Computed values

Within BLYP, Na3WO4Cl (P4/nmm) is found to have a lattice constant a of 7.657 Å and a lattice constant c of 5.456 Å. In the lab, Na3WO4Cl (P4/nmm) shows a = 7.518, c = 5.36 Å (293 K, diffraction).
Within optB88-vdW, rocksalt lanthanum monotelluride is found to have a volume of 34.0 Å³/atom. In experiments on it, the volume is 33.32 Å³/atom (diffraction).
hexagonal FeGe (P6/mmm) was studied in r²SCAN+rVV10, where its cohesive energy equals 4.50 eV per atom.
Within vdW-DF3-opt2, zinc-blende GaSb (F-43m) is found to have a TO phonon at Γ of 213 cm⁻¹. As measured, it has a zone-centre TO phonon of 227 cm⁻¹ (zincblende, 298 K).
Within revPBE, barium boride (BaB6) (Pm-3m) is found to have an isotropic shear modulus of 126 GPa, an isotropic Young's modulus of 290 GPa, an isotropic Poisson's ratio of 0.152, an elastic constant C11 of 371 GPa, an elastic constant C12 of 22.9 GPa and an elastic constant C13 of 22.9 GPa. As measured, it has a Young's modulus of 385.4 GPa (293 K).
Within revPBE+D3, Ni3Ti-type HfPd3 is found to have a formation energy of -0.88 eV/atom. Experiment gives it a formation enthalpy of -354 kJ/mol (powder, direct synthesis calorimetry).
orthorhombic dibarium silicate (using the r²SCAN-relaxed structure) was studied in r²SCAN0, where its theoretical band gap equals 7.53 eV.
Ba5Nb4O15 (P-3m1) was studied in vdW-DF3-opt2, where its volume equals 14.3 Å³/atom. Measurements on it find a volume of 14.28 Å³/atom (298 K, diffraction).